{"compound": "ZnPbAsSb", "space_group": "Cc, no. 9", "method": "r²SCAN", "remark": "without LO-TO splitting", "ω_max(Γ) [cm-1]": 230}
{"compound": "Sr2Ni2In5Sn", "space_group": "C2, no. 5", "method": "r²SCAN", "average Sn nearest-neighbor distance [angstrom]": 2.538, "average In nearest-neighbor distance [angstrom]": 2.550}
{"compound": "Fr2PIBr4", "space_group": "I4mm, no. 107", "method": "PBEsol", "cell volume per atom [Å3/atom]": 40.2}
{"compound": "indium tantalate", "space_group": "Cmmm, no. 65", "method": "DD-RSH-CAM", "computed energy band gap [eV]": 5.04}
{"compound": "VRuIrGa", "space_group": "F-43m", "system": "at 1.5 GPa", "method": "PBEsol", "lowest Γ-point phonon frequency excluding acoustic modes (imaginary reported as negative) [cm-1]": 180.8}
{"compound": "HgGa2S2Se2", "space_group": "C2, no. 5", "method": "GW (G0W0 from r2SCAN)", "computed energy band gap [eV]": 2.38}
{"compound": "W3Ge2Si4", "space_group": "C222", "method": "rev-vdW-DF2", "computed energy band gap [eV]": 0.00}
{"compound": "Sn3Ge3Se2Te4", "space_group": "Cm, no. 8", "method": "optPBE-vdW", "cell volume per atom [Å3/atom]": 30.1}
{"compound": "MgPbCdZnTe4", "space_group": "P2/m, no. 10", "system": "keeping the MgPbCdSnTe4 lattice", "method": "PBEsol", "lowest Γ-point phonon frequency excluding acoustic modes (imaginary reported as negative) [cm-1]": -64.86}
{"compound": "Nb2TiAu2", "space_group": "I4/mmm, no. 139", "method": "MACE-MPA-0 (machine-learned potential)", "E_form [eV/atom]": -0.14}
{"compound": "L12 Pt3Sn", "space_group": "Pm-3m", "system": "+0.5% biaxial strain in the (111) plane", "method": "PBEsol", "remark": "without LO-TO splitting", "ω_max(Γ) [cm-1]": 174}
{"compound": "wurtzite InP", "space_group": "P63mc", "system": "-2.4% biaxial strain in the (11-20) plane, other dimensions held", "method": "r²SCAN", "computed direct gap Eg,dir [eV]": 1.373, "experiment": "InP (P63mc): band gap 1.42 eV (nanostructure, 300 K, photoluminescence)"}